First-principles data

Q: What does r2SCAN+rVV10 give for cubic LuIr4Au (F-43m)?
A: The average volume per atom is 16.6 Å^3/atom.

Q: What does r2SCAN give for trigonal BaSr2S3 (P-3m1)?
A: The average volume per atom is 29.4 Å^3/atom.

Task: estimate the SCAN result for tetragonal Ba2Ca4P2SbAs (I4mm).
Answer: average volume per atom 37.4 Å^3/atom

Task: estimate the r2SCAN result for Ba4Ra2As3I3 (P-1).
Answer: average volume per atom 43.6 Å^3/atom

Q: What does LDA give for trigonal Zr2ScAl9 (P-3m1)?
A: The average volume per atom is 16.4 Å^3/atom.

Q: What does BEEF-vdW give for monoclinic AlGaS3 (Cc)?
A: The average volume per atom is 22.7 Å^3/atom.

Q: What does HSE06 give for hexagonal dipotassium disulfide (KS) (P-6m2)?
A: The average volume per atom is 31.2 Å^3/atom.

Q: What does revTPSS give for cubic NbW3 (Pm-3n)?
A: The average volume per atom is 16.3 Å^3/atom.

Task: estimate the HSE06 result for Hf3ZrIr4As4 (P-43m).
Answer: average volume per atom 18.8 Å^3/atom

Q: What does PBEsol give for tetragonal Y3Ni2Ag (P4/mmm)?
A: The average volume per atom is 20.0 Å^3/atom.

Task: estimate the HSE12 result for rhombohedral TiNb4 (R-3m).
Answer: average volume per atom 17.7 Å^3/atom

Q: What does MACE-MPA-0 (machine-learned potential) give for α-AgGaO2 (R-3m)?
A: The average volume per atom is 12.6 Å^3/atom.
In the lab, AgGaO2 (Pna21) shows a volume of 13.59 Å³/atom (293 K, diffraction).

Task: estimate the PET-OMAD-S (machine-learned potential) result for InGaAsP (Cc).
Answer: average volume per atom 23.9 Å^3/atom

Task: estimate the r2SCAN+rVV10 result for rhombohedral Al4N3As (R-3m).
Answer: average volume per atom 10.7 Å^3/atom

Q: What does r2SCAN give for tetragonal Mg2SiGeP4 (I-4)?
A: The average volume per atom is 21.4 Å^3/atom.

Q: What does PBEsol give for InAlO3 (R3m) (-1.2% biaxial strain in the (11-20) plane)?
A: The average volume per atom is 10.8 Å^3/atom.

Task: estimate the HSE06 result for orthorhombic TiIr (Cmmm).
Answer: average volume per atom 14.7 Å^3/atom
As measured, TiIr (P4/mmm) has a volume of 14.74 Å³/atom (diffraction).

Q: What does HSE06 give for HgNi (Pm-3m) (-0.75% biaxial strain in the (001) plane)?
A: The average volume per atom is 15.1 Å^3/atom.
As measured, unstrained HgNi (P4/mmm) has a volume of 13.99 Å³/atom (diffraction).

Task: estimate the PBEsol result for rhombohedral Pd2In (R3m).
Answer: average volume per atom 16.7 Å^3/atom

Q: What does PET-OMat-S (machine-learned potential) give for monoclinic Ga3Al2Bi2Sb3 (C2)?
A: The average volume per atom is 31.5 Å^3/atom.

Task: estimate the PET-MAD-S 1.6 (machine-learned potential) result for rhombohedral Mg2Zn3STe4 (R3m).
Answer: average volume per atom 28.5 Å^3/atom

Q: What does SG4 give for SrSiO3 (Pm-3m) (at 10 GPa)?
A: The average volume per atom is 9.4 Å^3/atom.
As measured, SrSiO3 (C2/c) at ambient pressure has a volume of 14.92 Å³/atom (293 K, diffraction).

Q: What does optB86b-vdW give for YIn2GaN4 (P-42m)?
A: The average volume per atom is 15.2 Å^3/atom.

Task: estimate the rev-vdW-DF2 result for rhombohedral silicon phosphide (SiP) (R-3m) (-1% isotropic strain within the (0001) plane).
Answer: average volume per atom 20.1 Å^3/atom
Experimentally, unstrained SiP (Cmc21) has a volume of 20.64 Å³/atom (293 K, diffraction).